Computed values

We ran MACE-MPA-0+D3(BJ) (machine-learned potential) on C3Se8 in P-1 (under 2 GPa pressure) and found that its V/N is 21.5 A^3/atom.
We ran r²SCAN on Cu2InSn in Amm2 and found that its V/N is 17.8 A^3/atom.
We ran PET-MAD-S 1.6 (machine-learned potential) on MgGaAlSe2TeS in P1 (50% unlike-species pairs, P1 ordering) and found that its V/N is 26.3 A^3/atom.
When Rh5Al3 in Cmmm is calculated with r²SCAN, the V/N is 13.5 A^3/atom.
We ran PET-OMAD-S+D3(BJ) (machine-learned potential) on C6N6O3 in P2_1 (under 2 GPa pressure) and found that its V/N is 11.2 A^3/atom.
We ran PET-OMAD-S (machine-learned potential) on MgAg2GeTe4 in C2 and found that its V/N is 31.2 A^3/atom.
As measured, SrSnO3 (Pnma) has a volume of 13.13 Å³/atom (diffraction). We ran HSE on tetragonal SrSnO3 in I4/mcm and found that its V/N is 13.2 A^3/atom.
We ran PET-OMat-S (machine-learned potential) on In3AlP2Sb2 in Amm2 and found that its V/N is 29.5 A^3/atom.
Experimentally, WB4 (P63/mmc) has a volume of 7.42 Å³/atom (diffraction). We ran GGA-PBEsol on WB4 in Immm and found that its V/N is 8.5 A^3/atom.
We ran GGA-PBEsol on Sr2PtNiO6 in R-3 and found that its V/N is 11.6 A^3/atom.
When Sn2Si5C in I-4 (+2.4% (001) biaxial strain) is calculated with GGA-PBEsol, the V/N is 20.1 A^3/atom.
We ran PET-OMat-S (machine-learned potential) on Ir2Co2PtAl5 in C2/m and found that its V/N is 13.2 A^3/atom.